DFT results

Crystal	Space group	System	Method	Remark	Result	measured
WTaS₃Te	#156	uniaxial strain ∥ [11̄00]: +3%	r2SCAN+D3(BJ)	-	atomic volume 21 Å³/atom	-
TaP (tantalum phosphide)	#109	uniaxial strain ∥ [001]: -1.2%	DFT (PBEsol)	without LO-TO splitting	top zone-centre optical mode 413 cm⁻¹	unstrained TaP (I41md): highest zone-centre phonon 411 cm⁻¹ (single crystal, Raman at room temperature)
PbHf₃O₈	#71	-	DFT (r2SCAN)	-	density 9.318 g/cm3; mean NN distance 2.092 Å; a-axis lattice constant 6.530 Å; b lattice parameter 6.873 Å; c-axis lattice parameter 6.914 Å; average distance d_avg from Pb to the 6 nearest atoms 2.167 Å	-
Na₂RbCsS₂	#99	-	PET-OMAD-S+D3(BJ) (machine-learned potential)	-	G_VRH 12.70 GPa; isotropic Young's modulus in the Voigt–Reuss–Hill (VRH) scheme 32.92 GPa; C11 47.01 GPa; C12 10.65 GPa; C13 21.75 GPa; C33 39.39 GPa	-
InLiRbCsH₆	#156	-	DFT (PBEsol)	-	hole eff. mass (directional harmonic avg.) 0.736 m_e; G_VRH 11.59 GPa; isotropic Young's modulus in the Voigt–Reuss–Hill (VRH) scheme 28.67 GPa; C11 35.56 GPa; C12 11.88 GPa	-
ZnCuZrSc	#99	-	DFT (PBEsol)	-	longitudinal wave speed cL in a polycrystal 4.699 km s⁻¹; vt (polycrystal) 2.083 km s⁻¹; ΘD (elastic) 270.8 K	-
CaWO4	I41/a	-	hybrid DFT (HSE06)	-	theoretical smallest valence-to-conduction band gap at the same k-point 5.704 eV	-
VLiTe₂	#194	under biaxial strain of +2% in the (0001) plane	hybrid DFT (HSE06)	-	theoretical bandgap 0.4 eV	-
NaKAsH	#156	-	DFT (r2SCAN)	-	static εr 11	-
Pd₂Ca₂Si	#71	-	rev-vdW-DF2	doubtful: it includes the strain energy of another functional's geometry	formation energy per atom -0.8 eV per atom	-
AlAgSeTe	#9	-	DFT (PBEsol)	-	ΘD (elastic) 206.4 K	-
NiAs-type magnesium telluride	-	under biaxial strain of -1.5% in the (112̄0) plane	DFT (r2SCAN)	-	atomic volume 26 Å³/atom	unstrained MgTe (P63mc): volume 32.42 Å³/atom (diffraction)
AlAgCsFrCl₆	#216	-	hybrid DFT (HSE06)	-	theoretical smallest valence-to-conduction band gap at the same k-point 3.768 eV	-
RbF₂	#139	-	DFT (r2SCAN)	-	atomic volume 19 Å³/atom	-
Ni₂RuGe₃	#123	-	DFT (r2SCAN)	-	density of states within about 0.2 eV of the Fermi energy 0.293 states/eV per atom	-
Li2SiS3	Cc	-	DFT (PBEsol)	without LO-TO splitting	top zone-centre optical mode 586 cm⁻¹	-
ordered CdSe₀.₅Te₀.₅	#122	-	DFT (PBEsol)	-	lowest zone-center optical phonon frequency (negative if imaginary) 37.00 cm⁻¹	-
Y6LuScO2	Fm-3m	-	DFT (r2SCAN)	-	atomic volume 24 Å³/atom	-
In₂Ag₃Ge	#191	-	DFT (r2SCAN)	without LO-TO splitting	top zone-centre optical mode 199 cm⁻¹	-
Sr₂Ra₄Se₃S₃	#5	-	DFT (PBEsol)	-	vt (polycrystal) 2.018 km s⁻¹; ΘD (elastic) 206.7 K	-
In4AlAsN2Sb2	Cm	-	DFT (PBEsol)	-	density of states within about 0.4 eV of the Fermi energy 0.159 states/eV per atom	-
W4MoC5	P-6m2	-	PET-OMat-S (machine-learned potential)	-	G_VRH 256.9 GPa; isotropic Young's modulus in the Voigt–Reuss–Hill (VRH) scheme 625.7 GPa; C11 676.6 GPa; C12 199.4 GPa; C13 172.0 GPa; C33 909.3 GPa	-
KCO3	R-3c	-	DFT (PBEsol)	-	B0 18 GPa	-
Sn₂AgAlSr	#119	-	MS0	doubtful: it includes the strain energy of another functional's geometry	formation energy per atom -0.4 eV per atom	-